- cadmium gold niobium fluoride Cd2AuNbF6 (P-31m): vdW-DF3-opt2 atomic volume 16 Å³ per atom
- Mn2PtAu intermetallic (P4/mmm): DFT-PBE atomic volume 16 Å³ per atom
- Li3SbS4 (Pmn21): DFT (r2SCAN) atomic volume 22 Å³ per atom
- sodium palladium sulfide NaPd2S3 (P63mc): r²SCAN+rVV10 atomic volume 20 Å³ per atom
- yttrium lead germanide Y3Pb2Ge3 (Cmcm): r²SCAN+rVV10 atomic volume 24 Å³ per atom
- Li2Zr(CN2)3 (R-3c): r²SCAN+D4 atomic volume 11 Å³ per atom
- lithium copper arsenide LiCuAs2 (P21/c): DFT (r2SCAN) atomic volume 18 Å³ per atom
- sodium magnesium phosphate (I-4): r²SCAN+rVV10 atomic volume 14 Å³ per atom [experimental value: NaMgPO4 (P212121): volume = 10.93 Å³/atom (293 K, diffraction)]
- zirconium tin carbide Zr4SnC3 (R-3m): DFT (r2SCAN) atomic volume 16 Å³ per atom
- sodium thallium bismuth fluoride NaTl2BiF6 (Fm-3m): DFT (r2SCAN) atomic volume 18 Å³ per atom
- lithium vanadium sulfide Li3VS4 (I-42m): DFT (r2SCAN) atomic volume 21 Å³ per atom
- Lu2Y3In3 intermetallic (P63/mcm): DFT (r2SCAN) atomic volume 28 Å³ per atom
- rubidium potassium niobium oxide Rb2K2Nb2O7 (P-3m1): r²SCAN+rVV10 atomic volume 21 Å³ per atom
- lanthanum magnesium beryllium silicide La2MgBe2Si4 (Cmmm): DFT-PBEsol atomic volume 20 Å³ per atom
- sodium copper hydride NaCuH3 (Pm-3m): DFT (r2SCAN) atomic volume 8 Å³ per atom
- strontium platinum rhodium oxide SrPtRh2O6 (C2/m): DFT (r2SCAN) atomic volume 14 Å³ per atom
- AgInGeSe4 (I-4): r²SCAN+rVV10 atomic volume 26 Å³ per atom
- La2ThAl intermetallic (Cmcm): DFT (r2SCAN) atomic volume 30 Å³ per atom
- KCdF3 (P4/mbm): DFT (r2SCAN) atomic volume 16 Å³ per atom [experimental value: KCdF3 (Pnma): volume = 16.13 Å³/atom (diffraction)]
- cesium nickel sulfide Cs2Ni3S4 (P63/mmc): r²SCAN+rVV10 atomic volume 24 Å³ per atom
- Sr2InGe (Amm2): r²SCAN+rVV10 atomic volume 32 Å³ per atom
- TeSe2 (C2/m): optB86b-vdW atomic volume 27 Å³ per atom
- Mg2Zr intermetallic (P-3m1): DFT (r2SCAN) atomic volume 22 Å³ per atom
- sodium indate (R-3m): r²SCAN+rVV10 atomic volume 12 Å³ per atom